{"compound": "alpha-quartz SiO2", "space_group": "P3_221, #154", "system": "under biaxial strain of +1.2% in the (0001) plane", "measured": "unstrained SiO2 (P3221): volume 12.55 Å³/atom (diffraction)", "method": "Tersoff (force field)", "V/N [A^3/atom]": 14}
{"compound": "TiSi3O8", "space_group": "Cmmm, #65", "method": "PBE", "V/N [A^3/atom]": 9}
{"compound": "Sn4PdFe6", "space_group": "R-3m, #166", "method": "PBEsol", "V/N [A^3/atom]": 15}
{"compound": "ScTaV2Re2", "space_group": "Imm2", "system": "at 4 GPa", "method": "CHGNet 0.3.0 (machine-learned potential)", "V/N [A^3/atom]": 16}
{"compound": "TiZrSi2", "space_group": "Pmc2_1, #26", "method": "PBEsol", "V/N [A^3/atom]": 16}
{"compound": "Zr2Y2O7", "space_group": "Fd-3m, #227", "system": "under biaxial strain of -1.6% in the (001) plane", "method": "r2SCAN+rVV10", "V/N [A^3/atom]": 13}
{"compound": "Zn6S4SeTe", "space_group": "P3m1, #156", "method": "PET-OMat-S (machine-learned potential)", "V/N [A^3/atom]": 22}
{"compound": "w-AlN", "system": "under uniaxial strain of +1% in the [11-20] direction", "measured": "unstrained AlN (P63mc): volume 10.43 Å³/atom (diffraction)", "method": "PET-MAD-S 1.6 (machine-learned potential)", "V/N [A^3/atom]": 10}
{"compound": "TiHfSr3O7", "space_group": "I4mm, #107", "system": "under biaxial strain of +1% in the (110) plane", "method": "PET-OMAD-S (machine-learned potential)", "V/N [A^3/atom]": 14}
{"compound": "Sr2MgGe2O7", "space_group": "P-421m", "system": "+1% uniaxial strain along [001]", "method": "rigid-ion Morse (force field)", "V/N [A^3/atom]": 16}
{"compound": "rock-salt BiGd", "system": "under biaxial strain of +0.8% in the (111) plane", "method": "r2SCAN+D4", "V/N [A^3/atom]": 32}
{"compound": "FeRuBa3O6", "space_group": "R-3c, #167", "method": "PBE+U", "V/N [A^3/atom]": 16}